Calculated properties

When iron silver oxide (FeAgO4) [I-4] (-0.8% isotropic strain within the (100) plane) is calculated with HSE, the cell volume per atom is 15 Å³/atom.

We ran HSE on Pb2Zn5S4Se3 [R3m] and found that its cell volume per atom is 25 Å³/atom.

We ran HSE on tantalum molybdenum carbide (Ta3MoC4) [I4/mmm] and found that its cell volume per atom is 11 Å³/atom.

As measured, RhSn2 (I4/mcm) has a volume of 19.37 Å³/atom (diffraction). We ran r²SCAN on RhSn2 intermetallic [Cmce] and found that its cell volume per atom is 21 Å³/atom.

When Ga6Se3S2 [R-3m] is calculated with GGA-PBEsol, the cell volume per atom is 19 Å³/atom.

We ran DFT-LDA on Rb2Ag2HfS4 [C222] and found that its cell volume per atom is 25 Å³/atom.

We ran DFT-LDA on RbLi2BrCl2 [Immm] and found that its cell volume per atom is 22 Å³/atom.

When Fe5Al6 intermetallic [Immm] (+1% isotropic strain within the (010) plane) is calculated with PET-OMat-S (machine-learned potential), the cell volume per atom is 13 Å³/atom.

When titanium vanadium chromium carbide (TiV2CrC4) [R3m] (+1.5% isotropic strain within the (0001) plane) is calculated with GFN1-xTB (tight binding), the cell volume per atom is 9 Å³/atom.

When K4InBrCl4 [Cm] (-1.2% isotropic strain within the (001) plane) is calculated with r²SCAN, the cell volume per atom is 32 Å³/atom.

We ran GGA-PBEsol on V2CrRh5 intermetallic [Amm2] (Amm2 site ordering, fraction of unlike pairs = 50%) and found that its cell volume per atom is 13 Å³/atom.

When lead tin zinc telluride (PbSnZn2Te4) [C2/m] is calculated with MACE-MPA-0 (machine-learned potential) (remark: doubtful: it relaxed to a cell whose proportions differ from the given one's by over 8%), the cell volume per atom is 30 Å³/atom.